| formula | symmetry | functional | calculated Eg [eV] | measured |
|---|---|---|---|---|
| sodium tetrasulfide (NaS2) | I-42d, No. 122 | DFT-HSE06 | 3.09 | - |
| TiWB2 (titanium tungsten boride) | Amm2, No. 38 | DFT-r2SCAN | 0.00 | - |
| Sc2GeI2 | R-3m, No. 166 | DFT-HSE06 | 0.41 | - |
| ordered Sn0.75Ge0.25O2 | Immm, No. 71 | r2SCAN+rVV10 | 1.82 | - |
| In2HfO5 (indium hafnium oxide) | Pnma, No. 62 | DD-r2SCANH with spin-orbit coupling | 3.95 | - |
| orthorhombic bismuth titanate | Aea2, No. 41 | DD-r2SCANH with spin-orbit coupling | 3.80 | band gap = 3.33 eV (orthorhombic layered perovskite (Aurivillius), powder, UV-vis diffuse reflectance spectroscopy) |
| intermetallic ScCo2Sn | Fm-3m, No. 225 | DFT-r2SCAN | 0.00 | - |
| antifluorite dipotassium oxide | - | DFT-r2SCAN | 2.25 | - |
| Ag2ZnSiS4 | I-4 | HSE06+D3 | 2.95 | Ag2ZnSiS4 (monoclinic, Pc): band gap = 3.28 eV (direct) |
| calcium oxalate (CaC2O4) | Pmna, No. 53 | DFT-HSE06 | 4.93 | - |
| hexagonal GaYO3 | P63cm, No. 185 | DD-r2SCANH with spin-orbit coupling | 5.88 | - |
| Y7In3N2 (yttrium indium nitride) | Cmmm, No. 65 | DFT-r2SCAN | 0.00 | - |
| NbCu3Te2Se2 | Cmm2, No. 35 | DFT-HSE06 | 1.72 | - |
| ThTe2I2 | C2/m, No. 12 | DFT-HSE06 | 1.24 | - |
| As2TeS2 | C2/m, No. 12 | DFT-HSE06 | 1.44 | - |
| Ga5As3S3 | Pmm2, No. 25 | DFT-HSE06 | 1.75 | - |